Calculated properties

HSE06 predicts that W₂V₃MoCr₂ in No. 107 has a computed energy band gap of 0.00 eV. HLE17 predicts that CaCdSe₂ in No. 123 (on the lattice of CaMgSe2) has a computed energy band gap of 0.38 eV. HSE06 predicts that BaSrTi₂N₄ in No. 82 has a computed energy band gap of 3.07 eV. AM05 gives B₃P₂Sb in No. 156 (+0.75% biaxial strain in the (0001) plane) a computed energy band gap of 0.24 eV. PBEsol gives MgB2GeO6 in R-3 (+4.5% biaxial strain in the (11-20) plane) a computed energy band gap of 3.95 eV. MN12-SX predicts that InGa₄P₃As₂ in No. 160 has a computed energy band gap of 1.39 eV. LDA predicts that HgN₂ in No. 12 has a computed energy band gap of 0.52 eV. HSE12s predicts that Y₂GaAl in No. 123 has a computed energy band gap of 0.00 eV. TM gives Y4AsSbBi2 in P2/m a computed energy band gap of 0.00 eV. ωB97X gives double perovskite strontium aluminum tantalate (+2.4% uniaxial strain along [001]) a computed energy band gap of 10.31 eV. HISS gives Li₂GeSSe₂ in No. 36 a computed energy band gap of 3.28 eV. vdW-DF-cx gives Cd₂Ge₂AsP₃ in No. 5 (+2% uniaxial strain along [100], other dimensions held) a computed energy band gap of 0.23 eV. r2SCAN predicts that LaInSe₂ in No. 31 has a computed energy band gap of 1.50 eV. RS-DDH predicts that rock-salt magnesium selenide in No. 225 (-3% uniaxial strain along [111]) has a computed energy band gap of 2.55 eV. Experiment gives unstrained MgSe (zinc blende, F-43m) a band gap of 4.05 eV (300 K). optB88-vdW gives TaNb₂Mo₂Rh in No. 107 (at 16 GPa) a computed energy band gap of 0.00 eV. LAK predicts that TiAuZn₂ in No. 216 has a computed energy band gap of 0.00 eV. HSE06 predicts that AlNbO₄ (aluminum niobate) in No. 119 has a computed energy band gap of 3.19 eV. PBEsol predicts that hexagonal zinc telluride in No. 186 (+4.5% uniaxial strain along [0001]) has a computed energy band gap of 0.95 eV. In experiments on ZnTe (P63mc), the band gap is 2.3 eV (nanostructure, micro-photoluminescence of single nanowires at room temperature). PBEsol predicts that InMg₅ in No. 123 has a computed energy band gap of 0.00 eV. PBEsol gives cubic hafnium(IV) nitride a computed energy band gap of 1.02 eV. As measured, it has a band gap of 1.8 eV (at an unstated temperature, by x-ray absorption and emission). HSE06 gives Li₂SrBr₄ in No. 12 a computed energy band gap of 5.82 eV. SCAN gives HfSi₂GeO₈ in No. 35 a computed energy band gap of 3.33 eV. HSE06 predicts that NiCoO₂ in No. 166 (+1.2% biaxial strain in the (0001) plane) has a computed energy band gap of 0.00 eV. LDA predicts that Ti₃Pt₂Al in No. 123 has a computed energy band gap of 0.00 eV.